{"formula": "Hg3Zn3S3TeSe2", "sg": "P31m", "xc": "PET-OMAD-S (machine-learned potential)", "shear modulus (Hill average) [GPa]": 19.22, "Young's modulus (Hill average) [GPa]": 51.88, "elastic constant C11 [GPa]": 82.33, "elastic constant C12 [GPa]": 46.06, "elastic constant C13 [GPa]": 38.95, "elastic constant C33 [GPa]": 106.2}
{"formula": "AgSe", "sg": "Fm-3m", "xc": "GGA-PBEsol", "remark": "doubtful", "density of states within about 0.4 eV of the Fermi level [states/eV per atom]": 0.464}
{"formula": "Au3PS3", "sg": "R3c", "xc": "AM05", "hole mass (harmonic mean over directions) [m_e]": 1.157}
{"formula": "dicobalt boride", "sg": "I4/mcm", "case": "ε_biax = +1% in the (001) plane", "xc": "LDA", "volume [Å³/atom]": 8.2, "observed": "unstrained Co2B (I4/mcm): volume = 8.85 Å³/atom (diffraction)"}
{"formula": "Ge2Al2Te5", "sg": "P-3m1", "xc": "HSE03", "theoretical band gap [eV]": 0.00}
{"formula": "ordered W0.5Mo0.5Al5", "sg": "P312", "xc": "PET-OMAD-S (machine-learned potential)", "bulk modulus [GPa]": 133}
{"formula": "ordered Cd0.5Zn0.5S", "sg": "P3m1", "xc": "GW (G₀W₀@PBE)", "theoretical band gap [eV]": 2.11}
{"formula": "MgZn7S6Se2", "sg": "P3m1", "case": "-3% biaxial strain in the (0001) plane", "xc": "GGA-PBEsol", "hole mass (harmonic mean over directions) [m_e]": 0.383, "energy relative to the unstrained cell [meV/atom]": 17.49, "mean in-plane stress, positive in tension [GPa]": -4.604}
{"formula": "ordered Cd2Sn0.5Si0.5O4", "sg": "F-43m", "xc": "GGA-PBE", "volume [Å³/atom]": 13.4}
{"formula": "SnNi6GeSi", "sg": "P-6", "xc": "MACE-MPA-0 (machine-learned potential)", "formation energy [eV/atom]": -0.31}
{"formula": "CuCo2Ru", "sg": "Cm", "xc": "r²SCAN", "net magnetic moment [μB/atom]": 1.13}
{"formula": "Si3Ge5", "sg": "Pmm2", "case": "-0.75% biaxial strain in the (100) plane", "xc": "PET-OMat-S (machine-learned potential)", "lowest optical phonon at the zone centre (negative if imaginary) [cm⁻¹]": 81.91}